Calculations on monoclinic Be2Si2As3P (C2, No. 5) with GAM yield a polycrystalline P-wave velocity of 6.652 km/s, a polycrystalline transverse sound velocity of 4.167 km/s and a θ_D from elastic constants of 514.2 K.

Calculations on monoclinic Cs2Sr4BiSbO10 (C2/m, No. 12) with PBEsol yield a polycrystalline P-wave velocity of 5.050 km/s, a polycrystalline transverse sound velocity of 2.820 km/s and a θ_D from elastic constants of 364.1 K.

With PBEsol, we obtain for cubic ZnGaBi (F-43m, No. 216) a polycrystalline P-wave velocity of 3.208 km/s, a polycrystalline transverse sound velocity of 1.653 km/s and a θ_D from elastic constants of 192.3 K.

With PBEsol, we obtain for orthorhombic Sc4CSeS2 (Cmmm, No. 65) a polycrystalline P-wave velocity of 7.217 km/s, a polycrystalline transverse sound velocity of 4.336 km/s and a θ_D from elastic constants of 561.0 K.

Calculations on rhombohedral BaSrLa2CoTe2O12 (R3, No. 146) with PBEsol yield a polycrystalline P-wave velocity of 5.056 km/s, a polycrystalline transverse sound velocity of 2.625 km/s and a θ_D from elastic constants of 370.0 K.

Calculations on monoclinic Y5ScP2As3Sb (Cm, No. 8) with PBEsol yield a polycrystalline P-wave velocity of 5.321 km/s, a polycrystalline transverse sound velocity of 3.112 km/s and a θ_D from elastic constants of 359.5 K.

With PBEsol, we obtain for cubic Mg3HgTe4 (P-43m, No. 215) a polycrystalline P-wave velocity of 3.329 km/s, a polycrystalline transverse sound velocity of 1.576 km/s and a θ_D from elastic constants of 163.5 K.

Calculations on NaCl-type GaAs with MACE-MPA-0 (machine-learned potential) yield a polycrystalline P-wave velocity of 4.382 km/s, a polycrystalline transverse sound velocity of 2.364 km/s and a θ_D from elastic constants of 294.7 K. Measurements on GaAs (F-43m) find a longitudinal speed of sound of 5.15 km/s (acoustic velocity for backward Brillouin scattering) and a transverse speed of sound of 3.35 km/s (single crystal, 300 K, piezoelectrically active shear mode). Measurements on GaAs (zincblende, F-43m) find a Debye temperature of 344 K (300 K).

Calculations on Ba2SeS3 (P1) with PBEsol yield a polycrystalline P-wave velocity of 3.648 km/s, a polycrystalline transverse sound velocity of 1.765 km/s and a θ_D from elastic constants of 191.8 K.

With GAM, we obtain for rhombohedral NaAg3ZrSeS3 (R3m, No. 160) a polycrystalline P-wave velocity of 3.016 km/s, a polycrystalline transverse sound velocity of 1.600 km/s and a θ_D from elastic constants of 174.8 K.

With PBEsol, we obtain for orthorhombic Cu4InSn2Bi (Pmm2, No. 25) a polycrystalline P-wave velocity of 3.890 km/s, a polycrystalline transverse sound velocity of 2.004 km/s and a θ_D from elastic constants of 251.1 K.

With PBEsol, we obtain for NaCl-type MgTe a polycrystalline P-wave velocity of 4.381 km/s, a polycrystalline transverse sound velocity of 2.598 km/s and a θ_D from elastic constants of 290.1 K.

Calculations on monoclinic In2AlGa3N6 (Pm, No. 6) with PET-MAD-S 1.6+D3(BJ) (machine-learned potential) yield a polycrystalline P-wave velocity of 6.932 km/s, a polycrystalline transverse sound velocity of 3.826 km/s and a θ_D from elastic constants of 549.0 K.

Calculations on monoclinic Ca2Sc2AlSe6 (C2/m, No. 12) with PBEsol yield a polycrystalline P-wave velocity of 4.712 km/s, a polycrystalline transverse sound velocity of 2.800 km/s and a θ_D from elastic constants of 322.9 K.

Calculations on B4P2AsSb (Cm) with PBEsol yield a polycrystalline P-wave velocity of 8.211 km/s, a polycrystalline transverse sound velocity of 5.244 km/s and a θ_D from elastic constants of 721.4 K.

Calculations on Ni3Ag5 (Cmmm) with r2SCAN yield a polycrystalline P-wave velocity of 4.171 km/s, a polycrystalline transverse sound velocity of 1.876 km/s and a θ_D from elastic constants of 257.1 K.

With HSE06, we obtain for tetragonal Sr4Ru2CoNiSi4 (I-42m, No. 121) a polycrystalline P-wave velocity of 4.252 km/s, a polycrystalline transverse sound velocity of 2.659 km/s and a θ_D from elastic constants of 302.5 K.

With r2SCAN, we obtain for La4Ni3PdZn2 (Cm) a polycrystalline P-wave velocity of 3.658 km/s, a polycrystalline transverse sound velocity of 1.614 km/s and a θ_D from elastic constants of 196.6 K.

Calculations on monoclinic Zn3Al3AsP2S3 (Cm, No. 8) with PBEsol yield a polycrystalline P-wave velocity of 6.122 km/s, a polycrystalline transverse sound velocity of 3.354 km/s and a θ_D from elastic constants of 408.5 K.

With SevenNet-l3i5 (machine-learned potential), we obtain for BaIr2 (P4332) a polycrystalline P-wave velocity of 3.151 km/s, a polycrystalline transverse sound velocity of 1.181 km/s and a θ_D from elastic constants of 134.3 K. Experimentally, BaIr2 (Fd-3m) has a Debye temperature of 147 K (polycrystal, calorimetric, T³ term of the low-temperature heat capacity).

With PBEsol, we obtain for triclinic Li2AlGaSeTe3 (P1, No. 1) a polycrystalline P-wave velocity of 3.414 km/s, a polycrystalline transverse sound velocity of 1.762 km/s and a θ_D from elastic constants of 193.9 K.

Calculations on zincblende CdS (F-43m, No. 216) with PBEsol0 yield a polycrystalline P-wave velocity of 4.340 km/s, a polycrystalline transverse sound velocity of 1.970 km/s and a θ_D from elastic constants of 227.2 K. In experiments on CdS (P63mc), the longitudinal speed of sound is 4.5 km/s (single crystal, 300 K, piezoelectrically active mode). In experiments on CdS (hexagonal, point group 6mm, P63mc), the transverse speed of sound is 1800 m/s (single crystal, shear mode). In experiments on CdS (wurtzite, P63mc), the Debye temperature is 219 K (0 K).

With PBEsol, we obtain for monoclinic Hg2AlGa3Se4 (Cm, No. 8) a polycrystalline P-wave velocity of 2.350 km/s, a polycrystalline transverse sound velocity of 1.282 km/s and a θ_D from elastic constants of 142.8 K.

With HSE06, we obtain for orthorhombic Sc4CSe2S (Cmmm, No. 65) a polycrystalline P-wave velocity of 6.579 km/s, a polycrystalline transverse sound velocity of 3.912 km/s and a θ_D from elastic constants of 493.6 K.

With PBEsol, we obtain for orthorhombic La3Al2Ga2 (Immm, No. 71) a polycrystalline P-wave velocity of 3.881 km/s, a polycrystalline transverse sound velocity of 2.032 km/s and a θ_D from elastic constants of 228.4 K.

With MACE-MPA-0 (machine-learned potential), we obtain for cubic Ba2UCoO6 (Fm-3m, No. 225) a polycrystalline P-wave velocity of 4.107 km/s, a polycrystalline transverse sound velocity of 1.609 km/s and a θ_D from elastic constants of 219.0 K.

With MACE-MPA-0 (machine-learned potential), we obtain for Rh2InSn (I4/mmm) (remark: doubtful: it relaxed to a cell whose proportions differ from the given one's by over 8%) a polycrystalline P-wave velocity of 3.753 km/s, a polycrystalline transverse sound velocity of 1.343 km/s and a θ_D from elastic constants of 176.2 K.

Calculations on orthorhombic Mn2Fe2Co (Fmmm, No. 69) with PBEsol yield a polycrystalline P-wave velocity of 6.389 km/s, a polycrystalline transverse sound velocity of 3.266 km/s and a θ_D from elastic constants of 494.6 K.

With PBEsol, we obtain for monoclinic Nb8NiPt3 (C2/m, No. 12) a polycrystalline P-wave velocity of 5.164 km/s, a polycrystalline transverse sound velocity of 2.476 km/s and a θ_D from elastic constants of 327.6 K.

With PET-OMAD-S (machine-learned potential), we obtain for cubic ZrAuZn2 (Fm-3m, No. 225) a polycrystalline P-wave velocity of 4.128 km/s, a polycrystalline transverse sound velocity of 1.985 km/s and a θ_D from elastic constants of 263.4 K.

With PBEsol, we obtain for YSc5Ga2O2 (Amm2) a polycrystalline P-wave velocity of 6.322 km/s, a polycrystalline transverse sound velocity of 3.765 km/s and a θ_D from elastic constants of 484.1 K.

With PBEsol, we obtain for tetragonal SrMg6AlIn (P4mm, No. 99) a polycrystalline P-wave velocity of 4.865 km/s, a polycrystalline transverse sound velocity of 2.714 km/s and a θ_D from elastic constants of 309.2 K.